DFT results

Hf2MoWO10 (Pm) (+0.5% biaxial strain in the (001) plane) was studied in r2SCAN, where its a equals 6.465 Å, its unit-cell edge length b equals 3.782 Å, its cell parameter along the c axis equals 7.404 Å, its volumetric mass density equals 7.309 g/cc, its mean nearest-neighbor separation equals 1.884 Å and its shortest O nearest-neighbour distance equals 1.706 Å.
In the lab, Ag1 Cu1 S1 (Cmcm) shows a = 4.06, b = 6.66, c = 7.99 Å (diffraction, on the paper's own axes) and a density of 6.26 g/cm³ (stromeyerite, from X-ray cell). Within r2SCAN, Ag1 Cu1 S1 (Cmcm) is found to have an a of 3.935 Å, a unit-cell edge length b of 6.766 Å, a cell parameter along the c axis of 8.259 Å, a volumetric mass density of 6.146 g/cc, a mean nearest-neighbor separation of 2.317 Å and a shortest S nearest-neighbour distance of 2.256 Å.
Within r2SCAN, ordered Zn0.2Cd0.2Hg0.6S0.4Te0.6 (Pm) (-1% biaxial strain in the (001) plane) is found to have an a of 7.548 Å, a unit-cell edge length b of 4.341 Å, a cell parameter along the c axis of 18.28 Å, a volumetric mass density of 6.869 g/cc, a mean nearest-neighbor separation of 2.608 Å and a shortest S nearest-neighbour distance of 2.323 Å.
Within r2SCAN, Pt1 Rh3 Sr2 (R-3m) (at 2.5 GPa) is found to have an a of 5.410 Å, a cell parameter along the c axis of 13.38 Å, a volumetric mass density of 9.972 g/cc, a mean nearest-neighbor separation of 2.865 Å and an average nearest-neighbor distance at the 16-coordinate Sr site of 3.218 Å.